C16H20O2 (No. 2); r2SCAN+rVV10; volume per atom: 8.2 Å^3/atom [measured: volume 8.65 Å³/atom (100 K, diffraction)]
V2WIr5 (No. 55); r2SCAN meta-GGA; E_form: -0.44 eV/atom
La3Y (No. 65); r2SCAN meta-GGA; volume-normalized absorption cross section of a small nanosphere in water (400–700 nm): 15 μm²/μm³; volume-normalized absorption cross section of a small nanosphere in water (700–1350 nm): 3.5 μm²/μm³
Sr5RhCl5 (No. 12); r2SCAN+rVV10; net magnetic moment μ: 0.00 Bohr magnetons per atom
Sc5Ti3N8 (No. 166); r2SCAN meta-GGA; incompressibility: 243 GPa
Rh4Ge3Sb (Pm); r2SCAN meta-GGA; incompressibility: 166 GPa
TaMoAu (No. 11); r2SCAN meta-GGA; mean interband ε″ (800–2500 nm): 34
Er2Mn3Si5 (No. 128); r2SCAN meta-GGA; plasma energy ħω_p: 1.71 eV; root mean square (RMS) electron velocity on the Fermi surface: 2.07 ×10⁵ m/s; interconnect figure of merit ρλ: 38.9 ×10⁻¹⁶ Ω m²; minimum plasma frequency: 1.27 eV; maximum plasma frequency: 2.35 eV; product of bulk resistivity and mean free path (ρ_0λ) along the optimal axis: 22.0 ×10⁻¹⁶ Ω m²
HoRhGe2 (No. 71); r2SCAN meta-GGA; product of resistivity and electron mean free path along the least favourable axis: 68.5 ×10⁻¹⁶ Ω m²
La3As2Se (P-3m1); r2SCAN+rVV10; reflectance at 450 nm: 29 %; reflectance at 550 nm: 31 %; reflectance at 633 nm: 28 %; reflectance at 650 nm: 27 %
ScTaCoRu (No. 216); r2SCAN meta-GGA; orbital-resolved DOS at E_F for Sc 3d (eV⁻¹ per Sc atom): 0.23; orbital-resolved DOS at E_F for Ta 5d (eV⁻¹ per Ta atom): 0.51; orbital-resolved DOS at E_F for Co 3d (eV⁻¹ per Co atom): 0.19; orbital-resolved DOS at E_F for Ru 4d (eV⁻¹ per Ru atom): 0.13
Y2Rh3IrSi4 (No. 115); r2SCAN meta-GGA; volume per atom: 16.4 Å^3/atom